We ran r2SCAN on Mg$_{4}$In$_{5}$ in I4/mmm and found that its formation enthalpy is -0.1 eV per atom. We ran r2SCAN+rVV10 on K$_{4}$S$_{3}$Cl$_{2}$ in Cmc2$_{1}$ and found that its density ρ is 2.10 g/cm³ and its atomisation energy per atom is 3.26 eV per atom. When LiAl7Si2N10 in P21 is calculated with r2SCAN, the formation enthalpy is -1.5 eV per atom. We ran Boltzmann equation in PET-MAD, on a structure that the potential relaxed and DFT didn't on Pb$_{2}$LuSbO$_{6}$ in C2/c (temperature: 300, grain: 20) and found that its coherence fraction κ$_{C}$/κ$_{L}$ at room temperature (MLIP, BTE) is 39 %, its relative weight of the four-phonon channel in the scattering of phonons that carry heat, from MLIP-based Boltzmann transport at room temperature is 16 %, its thermal-conductivity-weighted median phonon mean free path at room temperature from the BTE with a machine-learning interatomic potential is 1.9 nm and its average lattice thermal conductivity at room temperature for a grain size of 20 nm (BTE, machine-learning potential) is 1.06 W/mK. When YRu$_{2}$ in Fd-3m is calculated with r2SCAN, the formation enthalpy is -0.3 eV per atom. We ran r2SCAN on Nb$_{3}$Al$_{2}$C in P4$_{1}$32 and found that its rms Fermi velocity is 3.01 10⁵ m/s. When CaMgTi$_{2}$O$_{6}$ in P2$_{1}$/m is calculated with HSE06, the calculated E$_{g}$^dir is 3.82 eV. When BaIr2P2 in I4/mmm is calculated with r2SCAN, the ρ$_{ph}$(300 K) along the best-conducting direction (r2SCAN) is 35.97 uOhm cm. We ran r2SCAN on LaRuGe in P4/nmm and found that its volume is 22 Å³/atom. When YBi3O6 in Ia-3 is calculated with HSE06, the net spin moment is 0.0 Bohr magnetons per atom. We ran r2SCAN on Li$_{3}$Pd$_{4}$Pb in I4/mmm and found that its volume is 15 Å³/atom. When trigonal Rb$_{2}$GeF$_{6}$ is calculated with HSE06, the electronic part of the relative permittivity (ε$_{el}$) is 1.98, the min. optical phonon freq. (Γ point) is 55 1/cm and the highest zone-centre vibrational frequency including the LO shift is 633 1/cm. When Ra$_{2}$Mo$_{3}$As$_{3}$ in P-6m2 is calculated with r2SCAN+rVV10, the volume is 25 Å³/atom. When HT-CuCN is calculated with r2SCAN, the density ρ is 3.05 g/cm³, the formation energy with respect to competing phases is 361 meV per atom and the atomisation energy per atom is 5.08 eV per atom. Measurements on CuCN (orthorhombic, C2221) find a density of 2.91 g/cm³. We ran HSE06 on CuPt-ordered In$_{0.5}$Ga$_{0.5}$P in R3m and found that its calculated E$_{g}$^dir is 1.49 eV. Experimentally, it has a band gap of 1.85 eV (CuPt-ordered, 298 K, ordered alloy, smallest gap observed). We ran HSE06 on NaCuO in Cmcm and found that its volume is 17 Å³/atom. When NaCuO (I4/m) is measured, the volume is 15.31 Å³/atom (diffraction).